DFT results

| Formula | Symmetry | Case | expt. | Method | Calculated minimum vertical band gap [eV] |
|---|---|---|---|---|---|
| La4MgOS6 | #186 | +1% uniaxial strain parallel to [0001] | - | DFT (PBE) | 2.809 |
| Sb2Ge3O9 | - | sheet | - | r2SCAN meta-GGA | 4.692 |
| NaAg3I4 | P-43m | -1.5% biaxial strain in the (001) plane | - | HSE06@PBE | 2.870 |
| InGaN2 | #166 | P = 16 GPa | In0.5Ga0.5N (alloy, wurtzite, P63mc): band gap = 1.75 eV (film, 295 K, optical absorption) | optB88-vdW | 0.631 |
| Ga2AlB3N6 | #156 | - | - | GW (G0W0 from PBEsol) | 4.097 |
| AlPO4 | #82 | - | - | PBE0@PBE | 8.330 |
| CdZnTe2 | #160 | under +1.2% shear between [1-100] and [0001] | - | DFT (PBEsol) | 0.692 |
| PbZnS2 | #156 | at the lattice parameters of PbZnSe2 | - | rev-vdW-DF2 | 0.933 |
| Cs2CdZnO3 | #7 | +2% equibiaxial strain in (100) | - | DFT (PBEsol) | 0.851 |
| WSeTe | P-3m1 | +2% biaxial strain in the (0001) plane, other dimensions held | - | GLLB-SC | 1.281 |
| SnSi7 | #215 | +1.5% uniaxial strain parallel to [110] | - | HSE06@PBE | 0.647 |
| Y5InN6 | C2/m | - | - | DFT-LDA | 1.220 |
| SiGeC14 | #44 | - | - | HSE06@PBE | 2.528 |
| wurtzite MgO | - | under +1.12% shear between [1-100] and [11-20] | unstrained MgO (cubic, Fm-3m): band gap = 7.5 eV | WC | 3.374 |
| brownmillerite Sr2In2O5 | #46 | - | - | TPSS | 1.131 |
| SiWO5 | #107 | - | - | HSE06@PBE | 3.554 |
| AlGaO3 | #155 | - | AlGaO3 (alloy, R-3c): band gap = 6.45 eV (film, XPS energy-loss onset) | HSE06@PBE | 5.573 |
| LiC | #71 | -0.75% equibiaxial strain in (100) | - | PBE0@PBE | 5.402 |
| SrCaTi2O6 | #121 | (001) plane strained biaxially by -4.5%, remaining dimensions unchanged | - | DFT (PBEsol) | 2.501 |
| BaCO3 | #62 | - | - | HSE06@PBE | 6.069 |
| Al7Te10 | R32 | +1% biaxial strain in the (10-10) plane | - | HSE06@PBE | 2.209 |
| K5LiSe3 | P-62m | at 3 GPa | - | PBE+D3(BJ) | 1.545 |
| Sr2ZrTiO6 | P4mm | - | - | DFT (PBEsol) | 2.281 |
| Ba2LaTaO6 | #148 | +2% equibiaxial strain in (0001) | - | DFT (PBE) | 3.670 |